DFT results

Q: What does r2SCAN give for Ca3Zn2Ga (space group No. 164) (+1% biaxial strain in the (10-10) plane, other dimensions held)?
A: The nearest-neighbor distance averaged over all atoms is 3.159 angstrom, the min. Ca–1NN distance is 3.151 angstrom and the first-shell Ca bond distance (max.) is 3.248 angstrom.

Experimentally, unstrained PtTe (R-3m) has a band gap of 0 eV (a metal, no gap).
Q: What does HSEsol give for PtTe (space group No. 194) (on the lattice of MgTe)?
A: The theoretical energy gap is 0.00 eV.

Task: estimate the PBEsol result for Ge2Si9C5 (space group No. 160).
Answer: average DOS within approximately ±0.4 eV of the Fermi level 0.232 states/eV per atom

Q: What does GAM give for matlockite-type GdOCl (+3% uniaxial strain along [001])?
A: The magnetic moment per atom is 2.33 μ_B/atom.

Q: What does r2SCAN give for Hf3Zr3CoSb2 (space group No. 189)?
A: The E_f is -0.61 eV/atom.

Measurements on HfGeTe4 (Cmc21) find a = 3.979, b = 15.953, c = 10.973 Å (290 K, diffraction, on the paper's own axes).
Q: What does r2SCAN+rVV10 give for HfGeTe4 (space group Cmc21) (at 1.5 GPa) (remark: doubtful: two programs disagree under rev-vdW-DF2)?
A: The unit-cell edge length b is 15.69 angstrom.

Task: estimate the GFN1-xTB (tight binding) result for Si3Ge6C (space group R3m) (+2% uniaxial strain along [0001]).
Answer: average DOS within approximately ±0.2 eV of the Fermi level 0.120 states/eV per atom

Task: estimate the MACE-MPA-0 (machine-learned potential) result for Y2TiAg6 (space group P6/mmm).
Answer: Hill-averaged shear modulus GH 28.31 GPa, E_VRH 75.25 GPa, c11 134.5 GPa, c12 76.74 GPa, c13 42.52 GPa and c33 93.12 GPa

Task: estimate the HSE06 result for KNp2Te6 (space group No. 71) (+1% biaxial strain in the (001) plane).
Answer: theoretical energy gap 0.00 eV

Q: What does r2SCAN give for FeNbF6 (space group No. 225) (at 1.5 GPa) (remark: doubtful: the run may have ended in a false, metastable or unconverged electronic or spin state)?
A: The average DOS within approximately ±0.2 eV of the Fermi level is 0.582 states/eV per atom and the spin polarization ratio near the Fermi energy is -100 %.

Task: estimate the PBEsol result for Ti3Rh2Cu2Al (space group No. 25) (+0.8% biaxial strain in the (001) plane).
Answer: reflectivity at 589 nm 54.42 %, index of refraction at 589 nm 3.087, 589 nm extinction coefficient 3.223, index of refraction at 193 nm 1.294 and 193 nm extinction coefficient 2.063

Q: What does LAK give for TaAu2Pd (space group Pmmn) (remark: doubtful: it includes the strain energy of another functional's geometry)?
A: The E_f is -0.06 eV/atom.

Experiment gives unstrained MoO3 (Pnma) a volume of 12.69 Å³/atom (diffraction).
Task: estimate the rev-vdW-DF2 result for MoO3-II (-3% uniaxial strain along [100]).
Answer: average volume per atom 12.6 Å3/atom

Q: What does r2SCAN give for Ni5AgIn9 (space group P31m) (+2% biaxial strain in the (0001) plane) (remark: doubtful)?
A: The ΔE vs. the undeformed cell is 8.632 meV/atom.

Task: estimate the B1WC result for SnCdSe2 (space group P3m1).
Answer: theoretical minimum direct band gap 1.431 eV

Task: estimate the HISS result for 3R-TaSe2 (at 2 GPa).
Answer: average DOS within approximately ±0.2 eV of the Fermi level 0.611 states/eV per atom and mean Fermi velocity ⟨vF⟩ 3.479 10⁵ m/s

Task: estimate the r2SCAN+D3(BJ)-ATM result for C5H4N2O3Te2 (space group No. 2) (remark: doubtful).
Answer: average electron effective mass 3.32 m0

Task: estimate the PBEsol result for Au3AgBi2In2 (space group No. 25).
Answer: theoretical energy gap 0.00 eV

Task: estimate the MACE-MPA-0 (machine-learned potential) result for Ag2HgSiSe2Te2 (space group Pm) (-2.4% uniaxial strain along [001]).
Answer: average volume per atom 29.5 Å3/atom

Task: estimate the PBEsol result for Mn3Fe2Pd (space group No. 156) (remark: not the ground state; doubtful).
Answer: theoretical energy gap 0.00 eV

Q: What does HSE06 give for La4Ni6Au2SiGe7 (space group I-42m)?
A: The theoretical energy gap is 0.00 eV.

Task: estimate the r2SCAN-L result for MoRuCo (space group No. 194) (on the lattice of TaRuCo) (remark: doubtful: the average over energy may be far from the value at the Fermi level itself, and can even change the other way).
Answer: average DOS within approximately ±0.2 eV of the Fermi level 0.724 states/eV per atom

Q: What does r2SCAN give for Cu4Al2InBS8 (space group No. 5) (-1% biaxial strain in the (001) plane)?
A: The hole conductivity effective mass (directional harmonic mean) is 0.943 m0, the ΔE vs. the undeformed cell is 1.928 meV/atom and the average in-plane normal stress (+ tensile, − compressive) is -1.665 GPa.

Task: estimate the r2SCAN result for Ba2AlGaSn2H2 (space group No. 156) (+2.25% uniaxial strain along [0001]).
Answer: average volume per atom 24.7 Å3/atom